Computed values

We ran r2SCAN on CaMo2O7 in P21 and found that its volume is 18.5 A^3/atom.
We ran r2SCAN on CrAs$_{2}$F in C2 and found that its volume is 18.3 A^3/atom.
In the lab, Ca2GeO4 (Pnma) shows a volume of 14.46 Å³/atom (295 K, diffraction). When Ca2GeO4 in Fddd is calculated with r2SCAN, the volume is 13.9 A^3/atom.
When NiMgYbH$_{4}$ in P2$_{1}$3 is calculated with r2SCAN, the volume is 10.3 A^3/atom.